{"compound": "In4NPAs2", "space_group": "Cm", "system": "(010) surface, 4.1 Å film", "method": "GGA-PBE", "ionization energy [eV]": 5.4}
{"compound": "AlBN2", "space_group": "R3m", "system": "(11-20) surface, 7.2 Å film", "method": "LDA", "ionization energy [eV]": 5.1}
{"compound": "(11-20) rhombohedral lithium niobate surface", "space_group": "R3c", "system": "slab thickness = 10.4 Å", "method": "LDA", "ionization energy [eV]": 6.9}
{"compound": "wurtzite CdS", "space_group": "P63mc", "system": "(11-20) surface, 8.3 Å film", "method": "GGA-PBE", "ionization energy [eV]": 6.1, "measured": "CdS (P63mc): ionisation energy 7.26 eV (photoemission)"}
{"compound": "(111) antifluorite lithium telluride surface", "system": "slab thickness = 7.4 Å", "method": "HSE06@PBE", "ionization energy [eV]": 5.1}
{"compound": "tetragonal Na3VO4 (sodium orthovanadate)", "space_group": "I-42m", "system": "(100) surface plane, slab thickness = 10.0 Å", "method": "GGA-PBEsol", "ionization energy [eV]": 5.3}
{"compound": "(010) monoclinic Pb2 S3 Sn1 surface", "space_group": "P2_1/m", "system": "slab thickness = 4.2 Å", "method": "HSE06@PBE", "ionization energy [eV]": 5.3}
{"compound": "(110) rocksalt sodium bromide surface", "system": "slab thickness = 10.6 Å", "method": "GGA-PBE", "ionization energy [eV]": 5.9}
{"compound": "BN", "system": "Si substituting for B in a sheet, 6.25% Si", "method": "r²SCAN", "remark": "doubtful", "ionization energy [eV]": 4.7}
{"compound": "trigonal Ga1 In1 Se2", "space_group": "P3m1", "system": "2D slab, 2 monolayers", "method": "HSE06@PBE", "ionization energy [eV]": 6.0}
{"compound": "(110) Nowotny–Juza lithium zinc phosphide surface", "system": "slab thickness = 14.2 Å", "method": "PBE0@PBE", "ionization energy [eV]": 5.0}
{"compound": "orthorhombic LiGaS2 (lithium thiogallate)", "space_group": "Pmn2_1", "system": "(100) surface plane, slab thickness = 9.5 Å", "method": "HSE06@PBE", "ionization energy [eV]": 6.8}
{"compound": "GaN", "system": "(110) film, about 11 Å thick", "method": "GGA-PBE", "ionization energy [eV]": 5.7}
{"compound": "rhombohedral antimony telluride", "system": "2D slab, 2 monolayers", "method": "r2SCAN+D3(BJ)", "ionization energy [eV]": 4.8}
{"compound": "SnO2 (tin dioxide)", "system": "(010)-oriented slab, roughly 12 Å in thickness, outermost O sites occupied by S", "method": "LAK", "ionization energy [eV]": 6.0}
{"compound": "(001) baddeleyite-type hafnium oxide surface", "system": "slab thickness = 13.1 Å", "method": "r²SCAN", "ionization energy [eV]": 7.4}